Q: What does PBEsol+DMFT give for Cs2PbPdCl6 (Fm-3m)?
A: The largest lasting moment of a d shell in the paramagnet is 1.448 μB and the largest instantaneous moment of a d shell is 1.582 μB.

Task: estimate the HSE result for a (10-10) slab of Eu<sub>2</sub>PBr (R-3m) (7.3 Å thin film).
Answer: work function 2.85 eV

Q: What does HISS give for a (10-10) slab of Ca<sub>3</sub>MnGa<sub>3</sub>Ge<sub>2</sub> (P-62m) (12.0 Å thin film)?
A: The density of states within about 0.2 eV of the Fermi level is 0.266 states/eV per atom, the spin polarisation near the Fermi level is -20.50 % and the largest spin moment on one atom is 4.461 μB.

Q: What does GGA-PBEsol give for a (11-20) slab of PdNi (P3m1) (7.9 Å thin film)?
A: The mean distance to the nearest neighbour is 2.423 Å, the distance between the film's outermost nuclei is 6.757 Å and the shortest distance between two atoms is 2.309 Å.

Task: estimate the HSE result for a (010) slab of lithium aluminum diselenide (Pna2<sub>1</sub>) (8.3 Å thin film).
Answer: calculated band gap 3.94 eV
In the lab, bulk LiAlSe2 (Pna21) shows a band gap of 3.6 eV (powder, optical band gap).

Q: What does TM give for In<sub>5</sub>NAsPSb<sub>2</sub> (Pm) (remark: doubtful: it includes the strain energy of another functional's geometry)?
A: The energy of mixing from In5NP2Sb2 and In5NAs2Sb2 in the R3m structure is 0.375 meV/atom.

Q: What does BEEF-vdW give for Ti6O (Cmmm)?
A: The density of states within about 0.2 eV of the Fermi level is 0.805 states/eV per atom.

Task: estimate the HSE result for H substituting for O (site 2 of 8) in Sr3CaHf4O12 (Pm) (1 in 24).
Answer: calculated widest gap near the Fermi level 5.795 eV and calculated gap between filled and empty levels 0.000 eV

Q: What does MVS give for a (001) slab of Ta<sub>4</sub>SiSe<sub>8</sub> (F-43m) (10.3 Å thin film)?
A: The ionization potential is 4.61 eV.

Q: What does HSEsol give for the (110) surface of Y4RhNi (C2/c) (12.4 Å film)?
A: The calculated band gap is 0.00 eV.

Task: estimate the SCAN0 result for the Lu<sub>Bi</sub> defect in tetradymite-type Bi<sub>2</sub>Se<sub>2</sub>Te (on 1 of 14 sublattice sites).
Answer: calculated widest gap near the Fermi level 1.995 eV and calculated gap between filled and empty levels 1.995 eV
In the lab, undoped Bi2Se2Te (alloy, R-3m) shows a band gap of 0.25 eV (ARPES at 10-80 K).

Q: What does r2SCAN+rVV10 give for the Co<sub>Mg</sub> defect in orthorhombic magnesium silicon nitride (on 1 of 8 sublattice sites)?
A: The net spin moment of the cell is 3 μB and the largest spin moment on one atom is 2.444 μB.

Task: estimate the HSE result for the neutral H<sub>i</sub> defect in Mg<sub>2</sub>TaPd<sub>9</sub> (P4/mmm) (cell size N<sub>atoms</sub> = 24).
Answer: density of states within about 0.4 eV of the Fermi level 0.403 states/eV per atom

Q: What does OFR2 give for the neutral O<sub>i</sub> defect in Ga<sub>5</sub>AlN<sub>6</sub> (Pmm2) (48-atom cell, chemical potentials of the pure elements) (remark: doubtful: it includes the strain energy of another functional's geometry)?
A: The defect formation energy is 1.71 eV.

Task: estimate the r²SCAN result for YPd<sub>6</sub>Cu<sub>6</sub> (C2/m).
Answer: lattice constant a 9.864 Å, lattice constant b 8.757 Å and lattice constant c 4.941 Å

Task: estimate the DFT-LDA result for a (110) slab of elemental tin (Pa-3) (4.2 Å thin film) (remark: doubtful: it includes the strain energy of another functional's geometry).
Answer: surface energy 0.60 J/m²
As measured, Sn (I41/amd) has a mean surface energy of 0.68 J/m² (at the melting point).

Q: What does GGA-PBEsol give for C substituting for Si (site 7 of 10) in SnGe3Si10 (R3m) (1 in 30)?
A: The substitution energy is 1.61 eV.

Task: estimate the GGA-PBEsol result for the Pt<sub>Co</sub> defect in L21 Co<sub>2</sub>FeAl (on 1 of 16 sublattice sites) (remark: doubtful).
Answer: density of states within about 0.4 eV of the Fermi level 0.532 states/eV per atom and spin polarisation near the Fermi level -25.03 %

Q: What does GGA-PBEsol give for the (110) surface of bcc Fe (Im-3m) (5.9 Å film)?
A: The surface energy is 2.93 J/m².
In experiments on Fe (Im-3m), the mean surface energy is 1.95 J/m² (in ultra high vacuum or helium).

Q: What does PET-OMat-S (machine-learned potential) give for Sr4Pd8In3Ga (Fmm2)?
A: The volume is 24.1 Å³ per atom.

Task: estimate the WC result for a (11-20) slab of ordered CdS<sub>0.5</sub>Te<sub>0.5</sub> (R3m) (4.4 Å thin film) (remark: doubtful: it includes the strain energy of another functional's geometry).
Answer: surface energy 0.23 J/m²

Q: What does GGA-PBEsol give for the (010) surface of SrCaAuZn (Amm2) (6.5 Å film)?
A: The density of states within about 0.2 eV of the Fermi level is 0.734 states/eV per atom.

Q: What does r2SCAN+rVV10 give for the (001) surface of Sn2Se3 (Pnma) (21.4 Å film)?
A: The electron affinity is 4.73 eV.

Task: estimate the GGA-PBEsol result for a (10-10)-oriented film of CrIr<sub>5</sub> (approximately 12 Å in thickness, {11-20}-oriented with respect to the parent hexagonal axes).
Answer: lattice constant a 4.295 Å, lattice constant b 4.685 Å, mean distance to the nearest neighbour 2.586 Å and height between the outermost atoms 10.59 Å